With r²SCAN, we obtain for trigonal Ca₆CBi₂ [P3̄m1] (remark: without scattering by electrons) a lattice thermal conductivity along a at 300 K by the Boltzmann equation in r2SCAN of 1.31 W/(m K), a lattice thermal conductivity along b at 300 K by the Boltzmann equation in r2SCAN of 1.31 W/(m K), a lattice thermal conductivity along c at 300 K by the Boltzmann equation in r2SCAN of 2.42 W/(m K), a mean lattice thermal conductivity with one isotope of each element at 300 K by the Boltzmann equation in r2SCAN of 1.70 W/(m K) and a lattice thermal conductivity in its best direction at 300 K by the Boltzmann equation in r2SCAN of 2.42 W/(m K).

With r²SCAN, we obtain for triclinic Bi₃InTa₄O₁₆ (bismuth indium tantalum oxide) [P1] a lattice thermal conductivity along a at 300 K by the Boltzmann equation in r2SCAN of 1.83 W/(m K), a lattice thermal conductivity along b at 300 K by the Boltzmann equation in r2SCAN of 1.87 W/(m K), a lattice thermal conductivity along c at 300 K by the Boltzmann equation in r2SCAN of 1.57 W/(m K), a free path beyond which half of the heat is carried at 300 K by the Boltzmann equation in r2SCAN of 12.5 nm, a mean lattice thermal conductivity with one isotope of each element at 300 K by the Boltzmann equation in r2SCAN of 1.75 W/(m K) and a share of the heat-carrying phonons' scattering that is by four-phonon collisions at 300 K by the Boltzmann equation in r2SCAN of 13.0 %.

Calculations on rhombohedral ordered PbAs₀.₂₅P₀.₇₅ [R3̄] with r2SCAN+rVV10 yield a lattice thermal conductivity along a at 300 K by the Boltzmann equation in r2SCAN of 1.84 W/(m K), a lattice thermal conductivity along b at 300 K by the Boltzmann equation in r2SCAN of 1.84 W/(m K), a lattice thermal conductivity along c at 300 K by the Boltzmann equation in r2SCAN of 1.53 W/(m K), a free path beyond which half of the heat is carried at 300 K by the Boltzmann equation in r2SCAN of 85.8 nm, a mean lattice thermal conductivity with one isotope of each element at 300 K by the Boltzmann equation in r2SCAN of 1.74 W/(m K) and a share of the heat-carrying phonons' scattering that is by four-phonon collisions at 300 K by the Boltzmann equation in r2SCAN of 11.9 %.

Calculations on orthorhombic Sn₂GeTe₃ [Pnma] with r2SCAN+rVV10 yield a lattice thermal conductivity along a at 300 K by the Boltzmann equation in r2SCAN of 0.58 W/(m K), a lattice thermal conductivity along b at 300 K by the Boltzmann equation in r2SCAN of 1.59 W/(m K), a lattice thermal conductivity along c at 300 K by the Boltzmann equation in r2SCAN of 0.95 W/(m K), a free path beyond which half of the heat is carried at 300 K by the Boltzmann equation in r2SCAN of 15.4 nm, a mean lattice thermal conductivity with one isotope of each element at 300 K by the Boltzmann equation in r2SCAN of 1.06 W/(m K) and a share of the heat-carrying phonons' scattering that is by four-phonon collisions at 300 K by the Boltzmann equation in r2SCAN of 15.9 %.

With r2SCAN+rVV10, we obtain for monoclinic Tl₂PdAs₄Se₆S₂ [Cm] a lattice thermal conductivity along a at 300 K by the Boltzmann equation in r2SCAN of 0.18 W/(m K), a lattice thermal conductivity along b at 300 K by the Boltzmann equation in r2SCAN of 0.29 W/(m K), a lattice thermal conductivity along c at 300 K by the Boltzmann equation in r2SCAN of 0.37 W/(m K), a free path beyond which half of the heat is carried at 300 K by the Boltzmann equation in r2SCAN of 2.0 nm, a mean lattice thermal conductivity with one isotope of each element at 300 K by the Boltzmann equation in r2SCAN of 0.28 W/(m K) and a share of the heat-carrying phonons' scattering that is by four-phonon collisions at 300 K by the Boltzmann equation in r2SCAN of 21.4 %.

Calculations on aragonite-type strontium carbonate with r²SCAN yield a lattice thermal conductivity along a at 300 K by the Boltzmann equation in r2SCAN of 3.50 W/(m K), a lattice thermal conductivity along b at 300 K by the Boltzmann equation in r2SCAN of 3.53 W/(m K), a lattice thermal conductivity along c at 300 K by the Boltzmann equation in r2SCAN of 3.49 W/(m K), a free path beyond which half of the heat is carried at 300 K by the Boltzmann equation in r2SCAN of 12.6 nm, a mean lattice thermal conductivity with one isotope of each element at 300 K by the Boltzmann equation in r2SCAN of 3.56 W/(m K) and a share of the heat-carrying phonons' scattering that is by four-phonon collisions at 300 K by the Boltzmann equation in r2SCAN of 14.0 %. Experiment gives it a thermal conductivity of 1.34 W/(m K) (polycrystal, 99% dense, 304 K, steady state).

With r²SCAN, we obtain for monoclinic Ba₂Y₂O₅ (barium yttrium oxide) [C2/m] a lattice thermal conductivity along a at 300 K by the Boltzmann equation in r2SCAN of 4.83 W/(m K), a lattice thermal conductivity along b at 300 K by the Boltzmann equation in r2SCAN of 5.05 W/(m K), a lattice thermal conductivity along c at 300 K by the Boltzmann equation in r2SCAN of 3.59 W/(m K), a free path beyond which half of the heat is carried at 300 K by the Boltzmann equation in r2SCAN of 40.2 nm, a mean lattice thermal conductivity with one isotope of each element at 300 K by the Boltzmann equation in r2SCAN of 4.67 W/(m K) and a share of the heat-carrying phonons' scattering that is by four-phonon collisions at 300 K by the Boltzmann equation in r2SCAN of 5.8 %.

With r2SCAN+rVV10, we obtain for Ga2GeTe [I-42d] a lattice thermal conductivity along a at 300 K by the Boltzmann equation in r2SCAN of 11.05 W/(m K), a lattice thermal conductivity along b at 300 K by the Boltzmann equation in r2SCAN of 11.05 W/(m K), a lattice thermal conductivity along c at 300 K by the Boltzmann equation in r2SCAN of 9.56 W/(m K), a free path beyond which half of the heat is carried at 300 K by the Boltzmann equation in r2SCAN of 90.9 nm, a mean lattice thermal conductivity with one isotope of each element at 300 K by the Boltzmann equation in r2SCAN of 10.88 W/(m K) and a share of the heat-carrying phonons' scattering that is by four-phonon collisions at 300 K by the Boltzmann equation in r2SCAN of 10.9 %.